DFT results

r²SCAN+D3(BJ) gives C12H11Cl3CoN6 (space group P-1) (remark: without LO-TO splitting) a top optical phonon of 3434 cm-1.
HSE06+D3(BJ) gives monoclinic C₆H₅NO₃ (space group No. 11) (under 1 GPa pressure) a calculated band gap of 3.59 eV.
rev-vdW-DF2 gives cubic P (space group No. 205) a volume of 32.7 Å³/atom. When P (Cmce) is measured, the volume is 19.03 Å³/atom (293 K, diffraction).
LDA gives monoclinic ZrHfSe₂Te₂ (space group No. 10) (uniaxial ε_[100] = +3%, ε⊥ = 0) an energy relative to the unstrained cell of 2.850 meV/atom and a uniaxial stress, positive in tension of 0.982 GPa.
r2SCAN predicts that orthorhombic TiWO₅ (space group No. 38) (-3% isotropic strain within the (010) plane) (remark: doubtful) has an energy relative to the unstrained cell of 38.86 meV/atom.
MACE-MPA-0 (machine-learned potential) predicts that orthorhombic CsAgO₂ (space group No. 47) has an energy of formation of -0.69 eV/atom.
PET-MAD-S 1.6+D3(BJ) (machine-learned potential) predicts that tetragonal Sr₄TeSe₃ (space group No. 139) has a bulk modulus of 43 GPa.
PBEsol predicts that orthorhombic CuAgCdSiSe₂Te₂ (space group No. 40) has a volume of 26.0 Å³/atom.
r2SCAN gives RbGeO (space group I4/mmm) (at 2 GPa) a density of states within about 0.2 eV of the Fermi level of 0.170 states/eV per atom.
PET-OMat-S (machine-learned potential) predicts that orthorhombic Y₂Nb₃VGe₄ (space group No. 21) has a shear modulus (Hill average) of 45.60 GPa, a Young's modulus (Hill average) of 121.5 GPa, a Poisson's ratio (Hill average) of 0.332, a longitudinal speed of sound in a polycrystal of 5.130 km/s, a transverse speed of sound in a polycrystal of 2.572 km/s and an elastic Debye temperature of 320.6 K.
r2SCAN gives rhombohedral SnCd₄Se₄Te (space group No. 160) (+0.8% isotropic strain within the (0001) plane) a lattice constant a of 4.152 Å, a lattice constant c of 50.13 Å, a density of 6.736 g/cm³, a mean distance to the nearest neighbour of 2.890 Å, a shortest distance from Se to its first shell of neighbours of 2.837 Å and a longest distance from Se to its first shell of neighbours of 2.974 Å.
OFR2 predicts that trigonal Ru₂BiO₆ (space group No. 162) (under biaxial strain of +3% in the (0001) plane, other dimensions fixed) (remark: doubtful: the average over energy may be far from the value at the Fermi level itself, and can even change the other way) has a density of states within about 0.2 eV of the Fermi level of 0.780 states/eV per atom.
HSE06 predicts that rhombohedral Na₂InBiBr₆ (space group No. 146) has a calculated band gap of 3.05 eV.
PET-OMat-S (machine-learned potential) predicts that trigonal TiNbC (space group No. 164) (P3̄m1 site ordering, fraction of unlike pairs = 12%) has an energy of formation of -0.58 eV/atom.
LDA gives cubic CsTlRuF₆ (space group No. 216) (remark: doubtful: the average over energy may be far from the value at the Fermi level itself, and can even change the other way) a density of states within about 0.2 eV of the Fermi level of 0.899 states/eV per atom.
PBEsol predicts that tetragonal TiTa₇ (space group No. 123) (uniaxial ε_[001] = +2%, ε⊥ = 0) has a density of states within about 0.2 eV of the Fermi level of 1.569 states/eV per atom, an energy relative to the unstrained cell of 5.408 meV/atom and a uniaxial stress, positive in tension of 4.808 GPa.
PBEsol gives tetragonal Y₃O₄Br (space group No. 123) an energy of formation of -3.34 eV/atom.
MACE-MPA-0 (machine-learned potential) predicts that tetragonal HfCdGa₂ (space group No. 123) (in the HfZnGa₂ lattice) has an elastic constant C44 of 94.48 GPa, a Poisson's ratio (Hill average) of 0.314, a longitudinal speed of sound in a polycrystal of 5.293 km/s, a transverse speed of sound in a polycrystal of 2.754 km/s and an elastic Debye temperature of 360.1 K.
r2SCAN gives orthorhombic Pt₅Al₆ (space group No. 71) an energy of formation of -1.01 eV/atom.
PBEsol predicts that epsilon-Fe₃N (up-down-up-down spin configuration) has a net moment of 0.00 μB/atom. When Fe3N (ε, P6322) is measured, the saturation moment per atom is 1.5 μB.
r2SCAN gives rhombohedral InAl₄N₂P₃ (space group No. 160) (-1% isotropic strain within the (0001) plane) an energy relative to the unstrained cell of 2.563 meV/atom and a mean in-plane stress, positive in tension of -2.309 GPa.
PBEsol gives PtRh3Al4 (space group Im-3m) a volume of 13.4 Å³/atom.
PBEsol predicts that Sn2Hg3Se2Te3 (space group C2/m) has a volume of 26.6 Å³/atom.
PBEsol predicts that tetragonal SrMnGa (space group No. 129) has a lowest optical phonon at the zone centre (negative if imaginary) of 76.43 cm⁻¹.